Benchmark for Cu5(NH3)4(CN)6 (P21/c)

Volume
- calculated, r²SCAN+rVV10: 10.4 Å³/atom
- lab: 11.46 Å³/atom (295 K, diffraction)